DFT results

HSEsol run on diamond cubic Si [Fd-3m], (001) surface, 5.5 Å film, hydrogen-capped finished: ionization energy = 5.89 eV
PET-OMAD-S (machine-learned potential) run on BeCd4Se2Te3 [Cm] finished: V/N = 29.0 A^3/atom
DFT-r2SCAN run on Al₄AsP₃ [P-43m] finished: estimated Vickers hardness (empirical correlation) = 7.603 GPa, polycrystalline longitudinal sound velocity = 7.535 km s⁻¹, polycrystalline shear wave velocity = 4.303 km s⁻¹, θD from elastic constants = 515.6 K
DFT-PBEsol run on wurtzite ZnO [P6₃mc], (10-10) slab, 8.4-Å-thick slab finished: ionization energy = 5.86 eV [expt.: ionisation energy = 7.82 eV ((10-10) face)]
optB88-vdW run on bcc Fe, (111) slab, 4.8-Å-thick slab (remark: doubtful: it includes the strain energy of another functional's geometry) finished: surface formation energy = 3.19 J m-2 [expt.: Fe (Im-3m): mean surface energy = 2.1 J/m² (generally measured just below the melting point)]
PET-OMat-S (machine-learned potential) run on hexagonal TiB₂, Sc incorporated on the Ti sublattice (Sc_Ti), 1-in-8 replacement finished: substitution energy E_sub = 0.65 eV
DFT-PBE run on LiPd2Sn [Fm-3m], Au substituting for Pd, 1 in 16 finished: N(E) within ~0.4 eV of EF = 0.399 states/eV per atom
DFT-PBEsol run on MnFeAl2Sn2 [P-4m2], (001) surface, 6.0 Å film finished: workfunction = 4.67 eV
PBE+D3(BJ) run on Sb4S3Te3, neutral Te vacancy (6-fold site) in a sheet, 20-atom cell, from the pure elements (remark: doubtful: it includes the strain energy of another functional's geometry) finished: formation energy = 1.69 eV
PBE0@PBE run on corundum-type In₂O₃, (0001) slab, 9.8-Å-thick slab finished: calculated smallest direct gap = 3.391 eV [expt.: bulk In2O3 (cubic, Ia-3): band gap = 2.8 eV (direct)]
DFT-PBEsol run on C54-TiSi₂, (001) slab, 6.4-Å-thick slab finished: surface formation energy = 2.15 J m-2
r2SCAN+rVV10 run on GeBiSb₃Se₇ [P3m1] finished: lattice parameter a = 4.039 Å, unit-cell edge length c = 22.61 Å